Calculated properties

Lu2NS (R3m) by PET-OMat-S (machine-learned potential) (remark: without LO-TO splitting) -> top zone-centre optical mode 397 1/cm
SnZnLi2Se2Te2 (C2) by DFT (PBEsol) (remark: without LO-TO splitting) -> top zone-centre optical mode 367 1/cm
4H-silicon carbide (P63mc), under an applied pressure of 7.5 GPa by PET-OMAD-S (machine-learned potential) (remark: without LO-TO splitting) -> top zone-centre optical mode 932 1/cm; vs experimental value: SiC (3-layer polytype, F-43m) at ambient pressure: highest zone-centre phonon = 795 cm⁻¹ (Raman)
MoNbVP3 (R3), under biaxial strain of +1.6% in the (0001) plane, other dimensions fixed by r2SCAN meta-GGA (remark: without LO-TO splitting) -> top zone-centre optical mode 397 1/cm
Ga2LiRbS4 (I-4) by HSE06 hybrid DFT (remark: without LO-TO splitting) -> top zone-centre optical mode 369 1/cm
CoMnZrGe (F-43m), (001) in-plane biaxial strain of +3% by r2SCAN meta-GGA (remark: without LO-TO splitting) -> top zone-centre optical mode 261 1/cm
Ba2SeH2 (I4/mmm), (100) in-plane biaxial strain of +0.5% by HISS (remark: without LO-TO splitting) -> top zone-centre optical mode 875 1/cm
Na2PtI6 (R-3), +3% uniaxial strain along [11-20] by rVV10 (remark: without LO-TO splitting) -> top zone-centre optical mode 163 1/cm
ordered Si0.75Ge0.25O2 (Pmmm) by DFT (PBEsol) (remark: without LO-TO splitting) -> top zone-centre optical mode 912 1/cm
Ba2AuIn3 (Cm), +1.5% biaxial strain in the (001) plane by CHGNet 0.3.0 (machine-learned potential) (remark: without LO-TO splitting) -> top zone-centre optical mode 74 1/cm
Ni7Ge (Fm-3m), (001) in-plane biaxial strain of +1.2% by DFT (PBEsol) (remark: without LO-TO splitting) -> top zone-centre optical mode 310 1/cm
HgAs2S4 (C2/m) by DFT (PBEsol) (remark: without LO-TO splitting) -> top zone-centre optical mode 370 1/cm
ZnCd3SeTe3 (R3m), (10-10) in-plane biaxial strain of -2.25% by r2SCAN meta-GGA (remark: without LO-TO splitting) -> top zone-centre optical mode 220 1/cm
ordered ScAl0.25Ga0.75 (Cm), under an applied pressure of 10 GPa by PET-OMAD-S (machine-learned potential) (remark: without LO-TO splitting) -> top zone-centre optical mode 380 1/cm
In2Zn3O6 (R3m), (0001) in-plane biaxial strain of -1.5% by DFT (PBEsol) (remark: without LO-TO splitting) -> top zone-centre optical mode 747 1/cm
Rh3Zr2Y (P4/mmm) by PET-OMAD-S (machine-learned potential) (remark: without LO-TO splitting) -> top zone-centre optical mode 209 1/cm
FeNb5 (P4/mmm), (001) in-plane biaxial strain of +1.6% by r2SCAN meta-GGA (remark: without LO-TO splitting) -> top zone-centre optical mode 227 1/cm
Al3InPSb3 (R3m), with the lattice vectors of GaAl3PSb3 by DFT (PBEsol) (remark: without LO-TO splitting) -> top zone-centre optical mode 438 1/cm
ZnAg2SiSSe3 (Cm) by PET-OMAD-S (machine-learned potential) (remark: without LO-TO splitting) -> top zone-centre optical mode 457 1/cm
InPd3 (Pmm2) by DFT (PBEsol) (remark: without LO-TO splitting) -> top zone-centre optical mode 209 1/cm
Ni2Al (I4/mmm) by MACE-MPA-0 (machine-learned potential) (remark: without LO-TO splitting) -> top zone-centre optical mode 277 1/cm
Li2Na2Cs4TeSe3 (Fmm2), under an applied pressure of 1.5 GPa by r2SCAN meta-GGA (remark: without LO-TO splitting) -> top zone-centre optical mode 304 1/cm
InAgAu2 (I4/mmm) by PET-OMat-S (machine-learned potential) (remark: without LO-TO splitting) -> top zone-centre optical mode 127 1/cm
Ga4InP3Sb2 (R3m) by r2SCAN meta-GGA (remark: without LO-TO splitting) -> top zone-centre optical mode 360 1/cm
ZnSrLiF6 (P312), under biaxial strain of +1.5% in the (0001) plane, other dimensions fixed by HSE06 hybrid DFT (remark: without LO-TO splitting) -> top zone-centre optical mode 437 1/cm
ordered Ge0.625Si0.375 (Pm), (001) in-plane biaxial strain of +2.4% by r2SCAN meta-GGA (remark: without LO-TO splitting) -> top zone-centre optical mode 398 1/cm
Zn3HfCd2 (P4/mmm), with the lattice vectors of Mg2HfZn3 by DFT (PBEsol) (remark: without LO-TO splitting) -> top zone-centre optical mode 173 1/cm
L21 AlCu2Ti, under biaxial strain of +1.6% in the (001) plane, other dimensions fixed by HSE06 hybrid DFT (remark: without LO-TO splitting) -> top zone-centre optical mode 280 1/cm
RbClF6 (R-3m) by r2SCAN+D3(BJ)-ATM (remark: without LO-TO splitting) -> top zone-centre optical mode 584 1/cm
Sc3ZnN (Pm-3m) by DFT-LDA (remark: without LO-TO splitting) -> top zone-centre optical mode 504 1/cm
BeAuVO4 (I-4), on the lattice of BeAgVO4 by DFT-LDA (remark: without LO-TO splitting) -> top zone-centre optical mode 866 1/cm
AlPSiSe (P3m1) by rev-vdW-DF2 (remark: without LO-TO splitting) -> top zone-centre optical mode 502 1/cm